{"formula": "tetragonal LaAg4Zn4In4", "sg": "I4/mcm, No. 140", "xc": "DFT-r2SCAN", "energy of formation [eV/atom]": -0.2}
{"formula": "monoclinic Ca2ScIn2GaO8", "sg": "P21/m, No. 11", "case": "wavelength: 193, thickness: 2000, diameter: 80, bias: 5, gap: HSE06, bands: semilocal", "xc": "HSE06, with r2SCAN's spin-orbit correction", "theoretical band gap in the photodiode [eV]": 4.36}
{"formula": "orthorhombic BaPbSi2O6", "sg": "Cmcm, No. 63", "xc": "DFT-r2SCAN", "net moment [μB/atom]": 0.0}
{"formula": "monoclinic Y2MgZrS6", "sg": "P21/c, No. 14", "xc": "r2SCAN+rVV10", "bulk modulus [GPa]": 79}
{"formula": "cubic Rb2Ba2Mg7Ga4F24", "sg": "Fd-3m, No. 227", "xc": "DFT-r2SCAN", "volume [Å³/atom]": 14}
{"formula": "trigonal GaSb2", "sg": "P-3m1, No. 164", "xc": "a learned potential, on a structure that the potential relaxed and DFT didn't", "volume by a learned potential, on a structure that it relaxed and DFT didn't [Å³ per atom]": 25.08, "formation energy by a learned potential, on a structure that it relaxed and DFT didn't [eV per atom]": 0.037, "energy above rivals by a learned potential, on a structure that it relaxed and DFT didn't [meV per atom]": 183}
{"formula": "orthorhombic lutetium orthoborate", "sg": "Imma, No. 74", "xc": "PBE0", "volume [Å³/atom]": 11, "experimental value": "LuBO3 (R-3c): volume = 11.31 Å³/atom (diffraction)"}
{"formula": "tetragonal TlGaP2", "sg": "I-42d, No. 122", "xc": "DFT-HSE06", "theoretical least direct gap [eV]": 0.98, "theoretical band gap with spin-orbit coupling [eV]": 0.95, "density [g/cm³]": 5.94, "energy above competing phases [meV/atom]": 113}
{"formula": "trigonal GeC3F", "sg": "P-3m1, No. 164", "xc": "DFT-r2SCAN", "net moment [μB/atom]": 0.0}
{"formula": "monoclinic Ba2SiSb4", "sg": "Cm, No. 8", "xc": "DFT-r2SCAN", "bulk modulus [GPa]": 38}
{"formula": "ScV2MoC3H", "sg": "R3m", "xc": "isotropic Eliashberg theory in PBEsol", "superconducting temperature by isotropic Eliashberg theory [K]": 10.4}
{"formula": "monoclinic ZnBe3Te4", "sg": "Cm, No. 8", "xc": "DFT-r2SCAN", "density [g/cm³]": 5.20, "cohesive energy [eV/atom]": 3.22}